First-principles data

calcite-type gallium borate (R-3c), +3% biaxial strain parallel to (0001) | MACE-MPA-0 (machine-learned potential) | atomic volume: 9 Å3/atom; vs experimental value: unstrained GaBO3 (R-3c): volume = 8.53 Å³/atom (100 K, diffraction)
Ga$_{2}$TeSe (R3m), -2.4% biaxial strain parallel to (0001) | PET-OMAD-S+D3(BJ) (machine-learned potential) | lowest optical phonon frequency at Γ (imaginary shown as negative): 40.61 cm^-1
chalcopyrite copper gallium diselenide, at 2 GPa | PBEsol | lattice parameter a: 5.542 angstrom | c: 11.02 angstrom | volumetric mass density: 5.715 g/cm^3 | average nearest-neighbor distance: 2.381 angstrom | d$_{min}$(Ga–first shell): 2.425 angstrom | maximum first-shell Ga–neighbour separation r$_{max}$: 2.425 angstrom; vs experimental value: CuGaSe2 (I-42d) at ambient pressure: a = 5.61 Å (298 K); CuGaSe2 (chalcopyrite, I-42d) at ambient pressure: density = 5.56 g/cm³
Al$_{3}$FeSr$_{2}$O$_{8}$ (P2$_{1}$) | PBE+U | lattice parameter a: 5.303 angstrom | b lattice parameter: 8.986 angstrom | c: 8.585 angstrom | conventional unit cell angle β: 93.90 deg
strontium lanthanum aluminate (I4mm) | r2SCAN+rVV10 | computed direct gap E$_{g}$,dir: 3.731 eV
Zn$_{4}$CdSe$_{5}$ (I-4m2), under uniaxial strain of +1.6% in the [110] direction | PBE | computed band gap E$_{g}$: 0.9 eV; vs experimental value: Cd0.2Zn0.8Se (alloy, zincblende, F-43m): band gap = 2.37 eV (film, 300 K, spectroscopic ellipsometry)
GaAuCl$_{4}$ (C2/m) | PBE+D3(BJ) (remark: doubtful) | hole effective mass (harmonic mean over directions): 3.266 m_e
BiCdSbTe$_{4}$, nanosheet, lattice parameters set to MnBiSbTe$_{4}$ values | PBE | computed direct gap E$_{g}$,dir: 0.896 eV